{"formula": "Y2ZnSe4", "sg": "Fd-3m", "xc": "DFT-r2SCAN", "V/N [Å3/atom]": 26.9}
{"formula": "sodium zinc fluoride (NaZnF3)", "sg": "Pm-3m, no. 221", "xc": "DFT-PBE", "V/N [Å3/atom]": 13.3, "experimental value": "NaZnF3 (Pnma): volume = 11.72 Å³/atom (293 K, diffraction)"}
{"formula": "(H3O)Cl5", "sg": "Pmn21, no. 31", "xc": "r2SCAN+D4", "V/N [Å3/atom]": 20.0}
{"formula": "vanadium(III) oxybromide (VOBr)", "sg": "Pmmn, no. 59", "xc": "r2SCAN+rVV10", "V/N [Å3/atom]": 17.9, "experimental value": "volume = 17.92 Å³/atom (diffraction)"}
{"formula": "NaHg2O2I", "sg": "Cccm, no. 66", "xc": "r2SCAN+rVV10", "V/N [Å3/atom]": 21.2, "experimental value": "NaHg2O2I (P6222): volume = 21.50 Å³/atom (diffraction)"}
{"formula": "ZrBrCl", "sg": "Pnma, no. 62", "xc": "r2SCAN+rVV10", "V/N [Å3/atom]": 23.4}
{"formula": "MgCoCrO4", "sg": "Imma, no. 74", "xc": "r2SCAN+U", "V/N [Å3/atom]": 9.9}
{"formula": "Na3LiFe4O8", "sg": "P4332", "xc": "r2SCAN+U", "V/N [Å3/atom]": 10.2}
{"formula": "NbPt3", "sg": "P63/mmc", "xc": "DFT-PBE", "V/N [Å3/atom]": 15.9, "experimental value": "NbPt3 (P21/m): volume = 15.35 Å³/atom (diffraction)"}
{"formula": "SrAgSb", "sg": "P63/mmc", "xc": "DFT-HSE06", "V/N [Å3/atom]": 28.7, "experimental value": "volume = 27.93 Å³/atom (diffraction)"}
{"formula": "Mn3FeC2", "sg": "Pm, no. 6", "xc": "DFT-r2SCAN", "V/N [Å3/atom]": 10.2}
{"formula": "Eu3BiN", "sg": "Pm-3m, no. 221", "xc": "r2SCAN+rVV10", "V/N [Å3/atom]": 25.4}
{"formula": "LiLa(CN2)2", "sg": "I4/mcm, no. 140", "xc": "DFT-r2SCAN", "V/N [Å3/atom]": 12.5}
{"formula": "KBr3", "sg": "P4/mmm", "xc": "DFT-r2SCAN", "V/N [Å3/atom]": 38.7}
{"formula": "Sr2(HSO4)2(SO4)", "sg": "C2/c, no. 15", "xc": "r2SCAN+rVV10", "V/N [Å3/atom]": 12.6}
{"formula": "FeNiSi2", "sg": "Fm-3m", "case": "no spin", "xc": "DFT-r2SCAN", "V/N [Å3/atom]": 10.6}
{"formula": "lead(II) oxide (PbO)", "sg": "Ibam, no. 72", "xc": "r2SCAN+rVV10", "V/N [Å3/atom]": 19.3, "experimental value": "PbO (P4/nmm): volume = 19.67 Å³/atom (182 K, diffraction)"}
{"formula": "Na2LiBO3", "sg": "P21/m", "xc": "DFT-r2SCAN", "V/N [Å3/atom]": 10.8}
{"formula": "PtRuTe4", "sg": "Pmn21, no. 31", "xc": "DFT-r2SCAN", "V/N [Å3/atom]": 25.6}
{"formula": "Ag5Hg2Cl9", "sg": "P-1", "xc": "DFT-r2SCAN", "V/N [Å3/atom]": 24.1}
{"formula": "Cr2RuO6", "sg": "Cmmm, no. 65", "xc": "DFT-PBE", "V/N [Å3/atom]": 10.0}
{"formula": "magnesium fluoride (MgF2)", "sg": "Pnma, no. 62", "xc": "DFT-PBE", "V/N [Å3/atom]": 12.4, "experimental value": "MgF2 (P42/mnm): volume = 10.88 Å³/atom (diffraction)"}
{"formula": "BaTa2O6", "sg": "P4/mmm", "xc": "DFT-r2SCAN", "V/N [Å3/atom]": 14.1}
{"formula": "Rh3Ge", "sg": "Pm-3m", "xc": "DFT-PBE", "V/N [Å3/atom]": 14.2}